DFT results

Calculations on omega-titanium (pressurized to 8 GPa) with PBEsol yield an average band velocity magnitude at EF of 2.524 10⁵ m/s.
Calculations on HfZr2TaO8 [P-4m2] (-2% biaxial strain in the (100) plane) with LDA (remark: doubtful) yield a density of states within about 0.4 eV of the Fermi energy of 0.296 states/eV per atom.
With LDA, we obtain for PbLa2SnO6 [R3, No. 146] an average volume per atom of 15.5 Å3/atom.
Calculations on HfSSe [P-3m1, No. 164] (pressurized to 2 GPa) with PET-OMat-S+D3(BJ) (machine-learned potential) yield a lowest optical-branch frequency at the BZ center (negative for an imaginary mode) of 32.24 cm-1.
With PET-OMat-S (machine-learned potential), we obtain for ThRu3Si2 [P6/mmm, No. 191] a shear modulus (VRH average) of 102.5 GPa, an E_Hill of 261.6 GPa, a C11 of 326.9 GPa, a C12 of 107.9 GPa, a C13 of 137.5 GPa and a C33 of 329.4 GPa.
Calculations on cubic boron arsenide [F-43m, No. 216] with r2SCAN+rVV10 yield an incompressibility of 143 GPa. When BAs (F-43m) is measured, the bulk modulus is 142 GPa (cubic, single crystal).
Calculations on spinel manganese gallate with PBEsol yield a computed band-gap energy of 0.92 eV.
With PET-OMat-S (machine-learned potential), we obtain for CaGa2H2 [P-3m1] (remark: without LO-TO splitting) a top zone-centre optical mode of 1296 cm-1.
Calculations on TiCo [Pm-3m, No. 221] ((001)-plane biaxial strain: -1.5%) with r2SCAN yield a computed band-gap energy of 0.00 eV. When unstrained TiCo (Pm-3m) is measured, the band gap is 0 eV (a metal, no gap).
Calculations on indium disilicate (In2Si2O7) [C2/m, No. 12] ((001)-plane biaxial strain: -1%) with CHGNet 0.3.0 (machine-learned potential) yield an average volume per atom of 12.3 Å3/atom. As measured, unstrained In2Si2O7 (C2/m) has a volume of 11.89 Å³/atom (300 K, diffraction).
With rev-vdW-DF2, we obtain for chromium diselenide (CrSe2) [P-3m1, No. 164] a density of states within about 0.2 eV of the Fermi energy of 0.578 states/eV per atom, an average band velocity magnitude at EF of 3.708 10⁵ m/s, a spin polarisation of the electronic states near the Fermi level of 70.62 % and a highest spin moment of any atom of 2.478 Bohr magnetons.
Calculations on TiO2 [P63/mmc] with PBE yield an electron effective mass of 1.02 mₑ. As measured, TiO2 (anatase, I41/amd) has an electron mass of 1 m_e (smallest effective mass, slightly oxygen-deficient).
Calculations on Ge5Si [P3m1] (+2.25% biaxial strain in the (11-20) plane) with PBE yield a lattice constant a of 4.101 Å, a lattice constant c of 10.11 Å, a ρ of 4.483 g/cm3, an average distance from each atom to its closest neighbor of 2.485 Å, a minimum first-shell distance around Si of 2.471 Å and a longest Si bond length in the first coordination shell of 2.506 Å.
Calculations on indium(III) arsenate (InAsO4) [Cmcm, No. 63] with PBE yield a computed lowest direct band-gap energy E_dir of 2.083 eV.
Calculations on SbBPAs [R3m] with r2SCAN yield an average volume per atom of 21.9 Å3/atom.
With PBEsol, we obtain for KCu3O2 [R-3m, No. 166] a C13 of 41.76 GPa, a C33 of 57.42 GPa, a C44 of 4.65 GPa, a Voigt-Reuss-Hill Poisson ratio ν_VRH of 0.447, a polycrystalline longitudinal elastic wave velocity vl of 3.934 km s⁻¹ and a transverse elastic wave velocity in the polycrystal of 1.218 km s⁻¹.
Calculations on RbMn3F10 [Pmma, No. 51] with PBE+U yield a lattice constant a of 7.736 Å, a lattice parameter b of 7.287 Å and a lattice constant c of 6.995 Å.
Calculations on CdHg3Se4 [P-43m, No. 215] ((001)-plane biaxial strain: -1.5%) with r2SCAN (remark: without LO-TO splitting) yield a top zone-centre optical mode of 179 cm-1.
Calculations on PbBrI [R3m, No. 160] with HSE06@PBE yield a computed lowest direct band-gap energy E_dir of 3.090 eV.
With PBEsol, we obtain for a sheet of InSe (+1.5% biaxial strain in its plane) an electron effective mass of 0.17 mₑ.
Calculations on Ca2SnPCl3 [P4/mmm, No. 123] with PBEsol yield an average volume per atom of 26.1 Å3/atom.
Calculations on PbF2 [Fm-3m] (started as fluorite) with PBEsol yield a relative permittivity εr (electronic contribution, averaged over directions) of 3.387, a direction-averaged n(0) of 1.840 and a birefringence (ne − no) of 0.000. Experiment gives it an electronic permittivity of 2.9 (fluorite, approximate value) and a refractive index of 1.767 (CaF2 type, at 589 nm).
With PBEsol, we obtain for CaMnIrP2 [I-4m2, No. 119] (lattice parameters set to CaMnCoP2 values) an average distance from each atom to its closest neighbor of 2.399 Å and an average of the 4 shortest interatomic distances from the Ir site of 2.260 Å.
With PBE, we obtain for gallium(III) nitride (GaN) (lattice parameters set to AlN values) a total (electronic + ionic) dielectric constant of 9.4. In the lab, unstrained GaN (wurtzite, P63mc) shows a static permittivity of 9.